Simulation summary

We ran PET-OMat-S (machine-learned potential) on Hf3Ga2 (space group P4/mbm) and found that its ΔH_f is -0.4 eV per atom.
When K2SrPbGe2O7 (space group P3) is calculated with DFT-LDA, the ΔH_f is -2.1 eV per atom.
We ran HSE06 hybrid DFT on SnWMoS6 (space group P3m1, No. 156) (remark: doubtful: it includes the strain energy of another functional's geometry) and found that its ΔH_f is -0.4 eV per atom.
When Cr3Ir (space group Pm-3n, No. 223) is calculated with r2SCAN meta-GGA, the ΔH_f is 0.2 eV per atom.
When TiCuPd (space group P6/mmm, No. 191) is calculated with r2SCAN meta-GGA, the ΔH_f is -0.2 eV per atom.
We ran HSE06 hybrid DFT on CsPbInCl6 (space group P312, No. 149) and found that its ΔH_f is -1.5 eV per atom.
We ran DFT-LDA on BaAg2AlTe4 (space group I-42m, No. 121) (remark: doubtful: it includes the strain energy of another functional's geometry) and found that its ΔH_f is -0.5 eV per atom.
When Sr2Pt3LiSb4 (space group P-4m2, No. 115) is calculated with vdW-DF-C09 (remark: doubtful: it includes the strain energy of another functional's geometry), the ΔH_f is -0.8 eV per atom.
We ran DFT (PBEsol) on MoPdS4 (space group P21/c, No. 14) and found that its ΔH_f is -0.5 eV per atom.
We ran r2SCAN meta-GGA on Ga2AlNP2 (space group P3m1, No. 156) and found that its ΔH_f is -0.4 eV per atom.
We ran revTPSS on La2Sb (space group I4/mmm, No. 139) and found that its ΔH_f is -1.0 eV per atom. Measurements on it find a formation enthalpy of -293.8 kJ/mol (300 K, direct-reaction isoperibol calorimetry).
We ran HSE06 hybrid DFT on SrCrF4 (space group I4/mcm) (spins ferromagnetic) and found that its ΔH_f is -3.5 eV per atom.
We ran r2SCAN+D3(BJ) on NbMo2Se4Te2 (space group P3m1) (remark: doubtful: it includes the strain energy of another functional's geometry) and found that its ΔH_f is -0.6 eV per atom.
When Mg3CdIr4Rh4Al4 (space group P-43m) is calculated with HSE06 hybrid DFT (remark: doubtful: it includes the strain energy of another functional's geometry), the ΔH_f is -0.9 eV per atom.
When ZrIrAs (space group P4/nmm, No. 129) is calculated with HSE06 hybrid DFT, the ΔH_f is -0.6 eV per atom.
We ran r2SCAN+rVV10 on Al8As7Sb (space group I-42m, No. 121) (remark: doubtful: it includes the strain energy of another functional's geometry) and found that its ΔH_f is -0.5 eV per atom.
When C8H18N2O4 (space group C2/m) is calculated with MACE-MPA-0+D3(BJ) (machine-learned potential), the ΔH_f is -0.6 eV per atom.
When Sr2HfAsO6 (space group P21/c) is calculated with r2SCAN meta-GGA, the ΔH_f is -2.8 eV per atom.
We ran DFT (PBEsol) on Ba2SrFeS6 (space group I4/m, No. 87) and found that its ΔH_f is -1.2 eV per atom.
When TiV3In2Si2 (space group P3m1) is calculated with r2SCAN meta-GGA, the ΔH_f is 0.0 eV per atom.
When FeAs (space group P63/mmc) is calculated with rSCAN (remark: not the ground state; doubtful: it includes the strain energy of another functional's geometry), the ΔH_f is 0.0 eV per atom. Experiment gives FeAs (westerveldite, Pnma) a formation enthalpy of -0.2255 eV/atom (298.15 K).
When SrMnWO6 (space group P312, No. 149) is calculated with WC (remark: doubtful: it includes the strain energy of another functional's geometry), the ΔH_f is -2.3 eV per atom.
When Sc2SnGeO5 (space group P3m1, No. 156) is calculated with r2SCAN+rVV10, the ΔH_f is -2.4 eV per atom.
We ran MACE-MPA-0+D3(BJ) (machine-learned potential) on Ga4Se3S (space group P63mc, No. 186) and found that its ΔH_f is -0.6 eV per atom.
When kesterite Cu2ZnSnSe4 is calculated with optB86b-vdW (remark: doubtful: it includes the strain energy of another functional's geometry), the ΔH_f is -0.4 eV per atom. In the lab, Cu2ZnSnSe4 (I-4) shows a formation enthalpy of -391.91 kJ/mol (298 K, calorimetry from elements).
When MgLu2O4 (space group Cmce) is calculated with DFT (PBEsol), the ΔH_f is -3.2 eV per atom.
We ran r2SCAN meta-GGA on VIr4Si5 (space group P3m1, No. 156) and found that its ΔH_f is -0.5 eV per atom.
When Nb4Se3S5 (space group Cm, No. 8) (Cm ordering, 50% unlike pairs) is calculated with r2SCAN+D3(BJ), the ΔH_f is -1.1 eV per atom.
We ran AM05 on LiTlTe2 (space group I-42d, No. 122) (remark: doubtful: it includes the strain energy of another functional's geometry) and found that its ΔH_f is -0.4 eV per atom.
When GaIn4AsSb4 (space group R3m, No. 160) is calculated with rMS-RPBEl (remark: doubtful: it includes the strain energy of another functional's geometry), the ΔH_f is -0.1 eV per atom.
We ran DFT-LDA on Sr2ZrTiO6 (space group P21/c) (remark: doubtful: it includes the strain energy of another functional's geometry) and found that its ΔH_f is -3.8 eV per atom.
We ran DFT-LDA on CrMn2Br6 (space group C2/m, No. 12) (remark: doubtful: it includes the strain energy of another functional's geometry) and found that its ΔH_f is -0.9 eV per atom.